First-principles data

Ag2VNbO6 [Fm-3m], lattice fixed to that of Na2VNbO6 by DFT-PBEsol (remark: without LO-TO splitting) -> ω_max(Γ) 914 cm⁻¹
FePS3 [C2/m], ε_biax = +2.4% in the (001) plane by rev-vdW-DF2 (remark: not the ground state) -> distance from sulfur to the furthest atom in its first coordination sphere 2.082 angstrom, lattice strain perpendicular to the (001) planes -1.124 %
RuNiBi2 [P-3m1] by MACE-MPA-0 (machine-learned potential) -> enthalpy of formation 0.13 eV per atom
Ba2SrTi3O9 [Pmm2] by DFT-PBE (remark: doubtful) -> hole effective mass (harmonic mean over directions) 1.271 m₀
Y2CuS4 [I4/mmm], lattice fixed to that of Ce2CuS4 by DFT-PBEsol -> average nearest-neighbor distance ⟨dNN⟩ 2.466 angstrom, average distance from the Y site to its 9 nearest neighbors 3.018 angstrom
Mg2TiSiO6 [R3], ε_biax = +1.6% in the (10-10) plane by rigid-ion Morse (force field) -> strain-induced change in total energy 4.781 meV/atom, average in-plane stress (tensile positive) 4.646 GPa
beta-HgS [F-43m] by r2SCAN0 -> calculated direct band gap 1.168 eV [observed: HgS (F-43m): optical gap 0.54 eV (film, absorption edge from transmission and reflection)]
ordered Ba0.5Ca0.5CrO3 [P4/mmm] by DFT-PBEsol (remark: not the ground state) -> mean density of states in a window of roughly ±0.2 eV centred on EF 0.713 states/eV per atom, spin polarization around the Fermi energy 83.78 %, maximum spin magnetic moment on a single atom 1.755 μB
GaAlNP [P3m1] by DFT-PBEsol -> K0 110 GPa
ordered Ge0.5Si5.5C [R3m], ε_biax = +1.2% in the (0001) plane by DFT-PBEsol -> mean atomic volume 17.6 Å³/atom
ordered In1.5Ga0.5O3 [R32], R32-ordered, unlike-pair fraction 38% by r2SCAN+D4 (remark: doubtful: it includes the strain energy of another functional's geometry) -> energy relative to the R3 ordering 0.967 meV/atom
hcp Cu [P63/mmc] by DFT-PBE -> mean atomic volume 12.0 Å³/atom [observed: Cu (Fm-3m): volume 11.83 Å³/atom (diffraction)]